DFT results

Calculations on CrMnCl3Br3 (R3, #146) with rev-vdW-DF2 yield a ΔHf of -1.1 eV/atom. With PBEsol, we obtain for Ti2Ru4RhAl3 (P4mm, #99) (-2.25% biaxial strain in the (110) plane) a calculated band-gap energy of 0.0 eV. With HSE06, we obtain for Ba2BiVO6 (P4/mmm, #123) a net magnetic moment μ of 0.1 μ_B/atom. Calculations on Ga4P3Sb (Amm2) with WC yield a lowest zone-center optical phonon frequency (negative if imaginary) of 40.23 cm^-1. In experiments on unstrained BAs (zinc blende, F-43m), the highest zone-centre phonon is 698 cm⁻¹ (single crystal, 294 K, Raman spectroscopy). With LDA, we obtain for BAs (P63/mmc) (+0.5% biaxial strain in the (0001) plane) (remark: without LO-TO splitting) a highest phonon wavenumber at q = 0 (without LO–TO splitting) of 831 cm^-1. In experiments on unstrained GaN (F-43m), the highest zone-centre phonon is 552 cm⁻¹. With PBEsol, we obtain for zinc-blende GaN (F-43m) (+0.5% uniaxial strain along [111]) (remark: without LO-TO splitting) a highest phonon wavenumber at q = 0 (without LO–TO splitting) of 533 cm^-1. Calculations on gamma''-FeN (+1.5% biaxial strain in the (001) plane, other dimensions held) with PET-OMat-S (machine-learned potential) yield a lowest zone-center optical phonon frequency (negative if imaginary) of 577.9 cm^-1. Calculations on BaReO3 (P63mc, #186) (+1% biaxial strain in the (0001) plane) with PBEsol yield a D(E) averaged from about 0.2 eV below to about 0.2 eV above EF of 0.480 states/eV per atom, a strain-induced change in total energy of 1.119 meV per atom and a mean biaxial stress (tension positive) of 1.422 GPa. Calculations on ordered Cd0.6Zn0.4O (R-3m, #166) (+1% uniaxial strain along [0001]) with r²SCAN yield a strain-induced change in total energy of 0.664 meV per atom and a uniaxial stress (tension positive) of 1.848 GPa. Experiment gives unstrained InN (P63mc) a band gap of 0.7 eV (approximate). With PBE0, we obtain for hexagonal InN (+3% biaxial strain in the (0001) plane) (remark: doubtful: the step to a band edge, which was taken from another method's bands, may not hold here) a calculated band-gap energy of 1.1 eV. With PBEsol, we obtain for CdVO3 (Cmcm, #63) (started as Cmc21) a ΔHf of -1.9 eV/atom. Calculations on Y2Al3N5 (I4/mmm, #139) with r²SCAN yield a lowest zone-center optical phonon frequency (negative if imaginary) of -300.9 cm^-1. With PBEsol, we obtain for cubic antiperovskite Ca3NP a bulk modulus B of 68 GPa. Calculations on GaAl2AsSb2 (P3m1, #156) with PET-OMAD-S (machine-learned potential) yield a Voigt–Reuss–Hill shear modulus of 29.36 GPa, a polycrystalline Young's modulus (Hill) of 74.56 GPa, a C11 of 98.57 GPa, a C12 of 34.62 GPa, a C13 of 27.58 GPa and a C33 of 109.0 GPa. Calculations on Pb3HgS4 (P3m1, #156) with r²SCAN yield a density of 6.070 g/cc, an average distance from each atom to its closest neighbor of 2.701 Å, a unit-cell edge length a of 4.185 Å, a c lattice constant of 17.14 Å and an average nearest-neighbor distance at the 4-coordinate Pb site of 2.878 Å. In experiments on unstrained TiO2 (rutile, P42/mnm), the highest zone-centre phonon is 24.78 THz (B2g mode, Raman scattering). With PBEsol, we obtain for rutile TiO2 (P42/mnm) (+1% uniaxial strain along [100]) (remark: without LO-TO splitting) a highest phonon wavenumber at q = 0 (without LO–TO splitting) of 790 cm^-1. With PBE+D3(BJ), we obtain for Sb5Al3P4As4 (P1, #1) (remark: doubtful: it relaxed to a cell whose proportions differ from the given one's by over 8%) a ΔHf of -0.1 eV/atom. Calculations on Mg6CdZnO8 (Cmmm, #65) with MACE-MPA-0 (machine-learned potential) yield a Voigt–Reuss–Hill shear modulus of 85.97 GPa, a polycrystalline Young's modulus (Hill) of 216.1 GPa, a Poisson's ratio νH in the Hill approximation of 0.257, a vL (polycrystal) of 7.601 km/s, a transverse elastic wave velocity in the polycrystal of 4.347 km/s and a Debye temperature ΘD from the average sound velocity of 660.9 K. Calculations on WMoCuAl5 (P4/mmm, #123) (-1.6% biaxial strain in the (001) plane) with PBE yield a strain-induced change in total energy of 9.611 meV per atom. With vdW-DF-cx, we obtain for a sheet of GaSBr (+1% biaxial strain in its plane) (remark: without LO-TO splitting) a highest phonon wavenumber at q = 0 (without LO–TO splitting) of 335 cm^-1. Calculations on PbSi2S (Cm) (at 1.5 GPa) with PBE yield a D(E) averaged from about 0.4 eV below to about 0.4 eV above EF of 0.295 states/eV per atom. Calculations on Mg4Zn3O7 (R-3m, #166) (+1.5% uniaxial strain along [1-100]) with PBEsol yield an electron band mass of 0.33 m₀. Calculations on C3Ge2Si (P3m1, #156) with PBE yield a ΔHf of 0.2 eV/atom. Calculations on HfSiO4 (P21/c, #14) with HSE06@PBE yield a calculated Eg (direct) of 5.034 eV.